crystal, space group, system, method, volume [Å³ per atom], experimental value
NbO, Pm3̄m, (110) plane strained biaxially by +3%, HSE06, 12.8, unstrained NbO (Pm-3m): volume = 12.44 Å³/atom (diffraction)
Pt₃Au₆Zn₂Hg, Cmm2, -, r2SCAN, 16.6, -
ReRh₂, Cmcm, -, r2SCAN, 13.9, -
Tl₂SnPbSe₃, Cm, -, PBEsol, 28.9, -
Mg₂CdSnTe₄, P2/m, -, BEEF-vdW, 29.6, -
Fr₂CuAgS₄, Amm2, -, HSE06, 38.6, -
Cu2SnBr6, R-3, at 4 GPa, rVV10, 24.5, -
Ta₂GeC, P6₃/mmc, -, revTPSS, 13.9, -